{"compound": "Ti2Ag", "space_group": "I4/mmm", "system": "-1.5% uniaxial strain along [001], other dimensions held", "method": "TM", "near-Fermi-level density of states (DOS, window half-width ≈ 0.2 eV) [states/eV per atom]": 0.576, "average Fermi velocity [10⁵ m/s]": 3.659}
{"compound": "Mg3Cd5S5Te3", "space_group": "P3m1", "method": "r²SCAN", "remark": "without LO-TO splitting", "highest phonon wavenumber at q = 0 (without LO–TO splitting) [cm-1]": 374}
{"compound": "ZrBaAs2O8", "space_group": "C2/m, No. 12", "method": "HSE06", "calculated direct band gap [eV]": 5.810}
{"compound": "lithium niobate-type TiMgO3", "system": "+1% uniaxial strain along [11-20]", "method": "LDA", "strain energy [meV atom⁻¹]": 0.817, "σ (uniaxial, tension positive) [GPa]": 2.645}
{"compound": "Hg2CdSeTe2", "space_group": "Cm", "method": "r²SCAN", "mean distance between the cadmium site and the 4 closest atoms [Å]": 2.789}
{"compound": "B4P2AsSb", "space_group": "Pmm2", "system": "at 20 GPa", "method": "PBEsol", "frequency of the lowest Γ-point optical mode (negative values denote imaginary frequencies) [cm-1]": 131.6, "orientation-averaged phonon thermal conductivity at 300 K [W/m·K]": 269.8, "average κL at 300 K (isotopically pure) [W/m·K]": 325.2}
{"compound": "fergusonite LuNbO4", "space_group": "C2/c", "system": "+2.4% uniaxial strain along [100], other dimensions held", "method": "r²SCAN", "remark": "without LO-TO splitting", "highest phonon wavenumber at q = 0 (without LO–TO splitting) [cm-1]": 796}
{"compound": "GaNb2C MAX phase", "space_group": "P63/mmc, No. 194", "system": "+1.6% biaxial strain in the (10-10) plane", "method": "PBEsol", "calculated VBM–CBM gap [eV]": 0.00}
{"compound": "BaLa2Ag", "space_group": "P4mm", "method": "HSE06", "frequency of the lowest Γ-point optical mode (negative values denote imaginary frequencies) [cm-1]": 44.94}
{"compound": "ZrS2", "space_group": "P63mc, No. 186", "system": "+1.2% uniaxial strain along [0001]", "method": "rev-vdW-DF2", "volume per atom [Å^3/atom]": 23.1}
{"compound": "AuLi2I", "space_group": "Fm-3m, No. 225", "method": "HSE06", "calculated direct band gap [eV]": 0.308}
{"compound": "Ni4ZnZr", "space_group": "F-43m, No. 216", "system": "at 2.5 GPa", "method": "r2SCAN+rVV10", "near-Fermi-level density of states (DOS, window half-width ≈ 0.2 eV) [states/eV per atom]": 0.586}
{"compound": "KCl", "space_group": "Cmcm, No. 63", "experimental value": "KCl (Fm-3m): volume 31.08 Å³/atom (298 K, diffraction)", "method": "PBEsol", "volume per atom [Å^3/atom]": 37.6}
{"compound": "corundum V2O3", "space_group": "R-3c", "system": "-2% biaxial strain in the (11-20) plane", "method": "optB88-vdW", "magnetic moment [Bohr magnetons per atom]": 0.43}
{"compound": "CuAu-ordered GaAlN2", "space_group": "P-4m2", "method": "PBEsol", "calculated direct band gap [eV]": 2.799}
{"compound": "HgCd2S2Se", "space_group": "Imm2, No. 44", "method": "MN12-SX", "calculated direct band gap [eV]": 1.081}
{"compound": "GaZn2La3", "space_group": "P4/mmm, No. 123", "method": "PET-OMat-S (machine-learned potential)", "remark": "without LO-TO splitting", "highest phonon wavenumber at q = 0 (without LO–TO splitting) [cm-1]": 121}
{"compound": "PdLiCsO2", "space_group": "C2/m, No. 12", "method": "PBEsol", "density ρ [g cm⁻³]": 5.112, "average nearest-neighbor distance [Å]": 2.174, "cell parameter a [Å]": 11.93, "b [Å]": 5.585, "c-axis length [Å]": 5.820, "∠(a, c) of the conventional cell [deg]": 111.1}
{"compound": "Ga3Cu2La", "space_group": "P6/mmm, No. 191", "system": "-1.6% biaxial strain in the (10-10) plane", "method": "HISS", "near-Fermi-level density of states (DOS, window half-width ≈ 0.2 eV) [states/eV per atom]": 0.229, "mean biaxial stress (tension positive) [GPa]": -2.401}
{"compound": "MAX-phase InZr2N", "method": "r2SCAN+rVV10", "calculated VBM–CBM gap [eV]": 0.00}
{"compound": "Pd3Si", "space_group": "Pm-3m", "method": "PBEsol", "C44 [GPa]": 94.05, "Poisson's ratio (Hill)": 0.338, "longitudinal wave speed cL in a polycrystal [km/s]": 5.465, "polycrystalline shear wave velocity [km/s]": 2.705, "θD^el [K]": 374.4}
{"compound": "In2Ga2N3Sb", "space_group": "Pm", "method": "SOGGA11", "formation energy per atom [eV/atom]": 0.23}
{"compound": "AlZnPd2", "space_group": "P4/mmm, No. 123", "system": "on the lattice of Pd2AuAl", "method": "r²SCAN", "near-Fermi-level density of states (DOS, window half-width ≈ 0.2 eV) [states/eV per atom]": 0.388, "average Fermi velocity [10⁵ m/s]": 7.343, "direction-averaged ωp [eV]": 6.970, "bare in-plane plasma frequency ωp,ab [eV]": 6.005, "free-carrier plasma energy in the c direction [eV]": 8.580, "direction-averaged ρλ [10⁻¹⁶ Ω m²]": 9.687}
{"compound": "WNb2CN2", "space_group": "Amm2", "method": "PBEsol", "bulk modulus B0 [GPa]": 356}